DFT results

Crystal	Symmetry	System	Method	Remark	Result	measured
cubic cesium hexabromostannate(IV)	-	neutral Cs vacancy defect (Vac_Cs), 36 atoms per supercell, pure elements as reference	DFT-PBEsol	-	energy of formation 5.01 eV	-
strontium tin molybdenum oxide SrSnMoO₆	P312, no. 149	-	HSE06@PBE	-	calculated bandgap 3.82 eV	-
ordered Ge₀.₄Si₀.₆	C2/m, no. 12	-	GFN1-xTB (tight binding)	-	calculated maximum bandgap in the neighbourhood of the Fermi energy 0.360 eV; calculated occupied-unoccupied gap 0.360 eV	-
rock-salt lead monoselenide	-	neutral Se vacancy defect (Vac_Se), cell size N_atoms = 32	DFT-PBE	-	average nearest-neighbor outward relaxation at the defect site -0.062 Å; max. displacement of host atoms 0.062 Å	-
titanium tantalum niobium carbide TiTaNbC₃	P2/m, no. 10	neutral Nb antisite on the Ta site (Nb_Ta), cell size N_atoms = 24	DFT-PBE	-	average nearest-neighbor outward relaxation at the defect site 0.007 Å; max. displacement of host atoms 0.008 Å	-
hcp aluminium	P6₃/mmc, no. 194	-	DFT-PBEsol	-	N(E) within ~0.4 eV of E_F 0.420 states/eV per atom	-
Ga₃P₂As (010)	Cm, no. 8	17.5 Å thick film	DFT-PBEsol	-	calculated smallest direct gap 1.245 eV	-
orthorhombic GeS	Pnma	sheet, 3 layers	vdW-DF-cx	-	E_vac − E_VBM 4.98 eV	GeS (orthorhombic (GeS-type, Pnma)): ionisation energy = 5.7 eV (photoemission)
ordered PbSe₀.₂Te₀.₈	Fmmm, no. 69	Ga atom occupying a Pb lattice site (Ga_Pb) (next to 4 Se and 2 Te), 1-in-15 replacement	DFT-PBE	-	unit cell dimension a 6.434 Å; lattice parameter b 6.538 Å; c-axis length 32.36 Å; average bond length at the dopant site (6 nearest neighbors) 3.189 Å; relative change in volume per atom -0.960 %	-
Te	C2	-	MACE-MPA-0+D3(BJ) (machine-learned potential)	doubtful: it relaxed to a cell whose proportions differ from the given one's by over 8%	bulk elastic modulus 46 GPa	Te (P3121): bulk modulus = 23 GPa (298 K, isothermal)
Sc3SbAs2Se3Te6	-	sheet	HSEsol	doubtful	conduction band minimum below the vacuum level 5.31 eV	-
rutile-type calcium dibromide (001)	-	11.0 Å thick film	DFT-HSE06	-	conduction band minimum below the vacuum level 1.84 eV	-
marcasite-type RuSb2	Pnnm	(010) surface, 16.7 Å film	LAK	doubtful: it includes the strain energy of another functional's geometry	surface energy 0.91 J/m2	-
ruthenium cobalt nickel silicide RuCoNi₂Si₈	P4/mmm, no. 123	Au atom occupying a Ni lattice site (Au_Ni), 1-in-4 replacement	DFT-PBE	-	c-axis length 5.467 Å; average bond length at the dopant site (8 nearest neighbors) 2.554 Å; relative change in volume per atom 3.832 %	-
TiSiN₂O	Cc, no. 9	-	DFT-PBE	-	heat of formation -1.71 eV per atom	-
Ga₂Te₃ (gallium sesquitelluride)	Cc, no. 9	(010)-oriented surface, 12.9 Å thick film	PBEsol+D3	-	E_vac − E_VBM 4.96 eV	-
InGa2P3	Imm2	(010) surface, 5.9 Å film	optB88-vdW	-	E_vac − E_VBM 5.36 eV	-
Pb₃HfZrTiO₉	Cm, no. 8	-	WC	doubtful: it includes the strain energy of another functional's geometry	heat of formation -2.47 eV per atom	-
hcp elemental iron (101̄1)	-	5.6 Å thick film	DFT-PBE	doubtful	calculated bandgap 0.00 eV	bulk Fe (Im-3m): band gap = 0 eV (a metal, no gap)
Rh (elemental rhodium)	Fm3̄m, no. 225	(111)-oriented surface, 4.4 Å thick film	DFT-PBEsol	-	surface energy 2.44 J/m2	-
Cs₂SnI₆ (dicesium tin hexaiodide)	Fm3̄m, no. 225	Ge atom occupying a Sn lattice site (Ge_Sn), 1-in-4 replacement	DFT-PBE	-	substitution energy E_sub 1.16 eV	-
ordered W₀.₅Mo₀.₅S₁.₇₅Se₀.₂₅	P3m1, no. 156	-	vdW-DF-C09	-	calculated maximum bandgap in the neighbourhood of the Fermi energy 0.658 eV; calculated occupied-unoccupied gap 0.658 eV	-
barium strontium titanium oxide Ba₂SrTi₃O₉	Amm2, no. 38	N atom occupying an O lattice site (N_O) (site 3 of 5), 5.56% N-doped	DFT-HSE06	doubtful	calculated maximum bandgap in the neighbourhood of the Fermi energy 2.147 eV	-
YAuSn intermetallic	P6₃mc, no. 186	neutral Y antisite on the Au site (Y_Au), 36 atoms per supercell, pure elements as reference	MACE-MPA-0 (machine-learned potential)	-	energy of formation 2.33 eV	-